First-principles data

Within HLE16, C10H24As2O4 (C2/m) is found to have a computed lowest direct bandgap of 3.696 eV.

Within DFT-LDA, C12H14N2O2Te4 (P21/c) is found to have a computed lowest direct bandgap of 0.610 eV.

BaNiCl6 (R-3m) was studied in HSE, where its computed lowest direct bandgap equals 1.044 eV and its median photon energy of the optical transitions equals 3.037 eV.

Within AM05, Ca3In2O6 (I4/mmm) (at 3 GPa) is found to have a computed lowest direct bandgap of 1.896 eV.

Within HSE, Pb2MgCdSn2Se6 (C2) (-1.5% biaxial strain parallel to (010)) is found to have a computed lowest direct bandgap of 0.690 eV, an energy relative to the unstrained structure of 3.906 meV per atom and a mean in-plane stress σ∥ (positive = tensile) of -1.566 GPa.

MoO2 (R3m) was studied in HSE06+D3(BJ), where its computed lowest direct bandgap equals 2.228 eV.

Within r²SCAN, Sc2Se3 (scandium(III) selenide) (Fddd) (-1% biaxial strain parallel to (001)) is found to have a computed lowest direct bandgap of 0.905 eV. Measurements on unstrained Sc2Se3 (Fddd) find a band gap of 2.13 eV.

Within DD-r²SCANH, Sc2AsSbO8 (Cmmm) is found to have a computed lowest direct bandgap of 3.779 eV.

MgZn4S3Se2 (R3m) was studied in HSE, where its computed lowest direct bandgap equals 2.552 eV and its harmonic mean of the directional hole effective masses equals 0.429 m₀.

Within DFT-LDA, Rb3CoH6 (Fm-3m) (at 3 GPa) is found to have a computed lowest direct bandgap of 1.871 eV.

Within DFT-LDA, Hf2CN4 (P-3m1) (ε_biax = +3% in the (0001) plane, all other strains zero) is found to have a computed lowest direct bandgap of 2.404 eV.

C3I3Sb3 (R-3c) (at 3 GPa) was studied in SOGGA, where its computed lowest direct bandgap equals 0.887 eV.

NaCu3S2 (R-3m) was studied in HSE (remark: doubtful), where its computed lowest direct bandgap equals 0.895 eV.

antifluorite magnesium silicide was studied in HSEsol, where its computed lowest direct bandgap equals 2.518 eV. Experimentally, it has a smallest direct gap of 2.17 eV (roughly, at 77 K, by reflectivity).

GaAlBP3 (Cm) (same cell size and shape as GaAlBAs3) was studied in HSE, where its computed lowest direct bandgap equals 2.083 eV, its harmonic mean of the directional hole effective masses equals 0.261 m₀, its Hill shear modulus equals 61.48 GPa, its Hill-averaged Young's modulus equals 137.7 GPa, its isotropic Poisson ratio (VRH) equals 0.120 and its polycrystalline P-wave velocity equals 7.074 km s⁻¹.

Within HSE, Cu2CdHfSe2Te2 (Fmm2) is found to have a computed lowest direct bandgap of 1.694 eV.